| Formula | Symmetry | Case | Theory | Remark | Result | experimental value |
|---|---|---|---|---|---|---|
| monoclinic tungsten oxide (WO2) | P2_1/c, no. 14 | - | GGA-PBE | without LO-TO splitting | highest phonon wavenumber at q = 0 (without LO–TO splitting) 695 cm⁻¹ | - |
| rhombohedral ordered Si0.5Sn0.5 | R-3m, no. 166 | - | LDA | - | lattice parameter a 4.206 Å; c-axis lattice parameter 20.52 Å; ρ_calc 4.653 g cm⁻³; mean nearest-neighbour distance 2.451 Å | - |
| tetragonal Mn-Co compound MnCo3 | P4/mmm, no. 123 | - | MEAM (force field) | - | volume per atom 11 Å^3/atom | - |
| orthorhombic Hg7SSe6 | Imm2, no. 44 | - | MACE-MPA-0 (machine-learned potential) | - | volume per atom 30 Å^3/atom | - |
| trigonal calcium cadmium arsenide (CaCd2As2) | P-3m1, no. 164 | under biaxial strain of -0.5% in the (0001) plane | PBEsol+D3 | - | lowest optical-branch frequency at the BZ center (negative for an imaginary mode) 71.56 cm⁻¹ | - |
| monoclinic ordered W0.5Mo0.5Se2 | Cc, no. 9 | - | PBE0@PBE | - | calculated bandgap 2.0 eV | W0.5Mo0.5Se2 (monolayer, P63/mmc): optical gap = 1.57 eV (monolayer, 300 K, photoluminescence) |
| trigonal Ge2Si9C | P3m1, no. 156 | - | GFN1-xTB (tight binding) | - | volume per atom 20 Å^3/atom | - |
| rhombohedral BVC2 | R3m, no. 160 | - | GGA-PBE | - | lowest optical-branch frequency at the BZ center (negative for an imaginary mode) 203.0 cm⁻¹ | - |
| tetragonal ordered W0.75Mo0.25O3 | P4, no. 75 | - | PET-OMat-S (machine-learned potential) | - | lowest optical-branch frequency at the BZ center (negative for an imaginary mode) -137.2 cm⁻¹ | - |
| cubic iridium germanide (Ir3Ge7) | Im-3m, no. 229 | uniaxial strain ε = -1% along [001] | PET-MAD-S 1.6 (machine-learned potential) | - | strain energy Es 0.931 meV per atom; σ (uniaxial, tension positive) -1.897 GPa | - |
| ordered Cd0.5Zn0.5Cl2 | - | two-dimensional crystal, at the lattice parameters of MgZnCl4 | GGA-PBEsol | - | electron affinity χ 3.4 eV | - |
| orthorhombic Co-Pt-Ni-Al compound CoPt2NiAl4 | Amm2, no. 38 | under biaxial strain of +4.5% in the (001) plane | GGA-PBE | - | DOS near EF (about ±0.2 eV) 0.577 states/eV per atom | - |
| orthorhombic titanium silicide (TiSi) | Cmmm, no. 65 | - | GGA-PBEsol | - | lowest optical-branch frequency at the BZ center (negative for an imaginary mode) 147.2 cm⁻¹ | - |
| trigonal ordered Hg0.5Cd0.5S | P3m1, no. 156 | - | rev-vdW-DF2 | - | c44 11.41 GPa; Poisson's ratio from the Hill-averaged bulk and shear moduli 0.382; longitudinal wave velocity of the polycrystalline aggregate 3.501 km s⁻¹; vt (polycrystal) 1.528 km s⁻¹; Debye temperature derived from elastic moduli 172.8 K | - |
| ordered InTe0.5Se0.5 | - | two-dimensional crystal, under an in-plane biaxial strain of +2.25% | r2SCAN+SOC | without LO-TO splitting | highest phonon wavenumber at q = 0 (without LO–TO splitting) 204 cm⁻¹ | - |
| w-BN | P6_3mc, no. 186 | - | r2SCAN+D3(BJ)-ATM | - | static dielectric constant 7 | BN (phase not stated): static permittivity = 7.1 |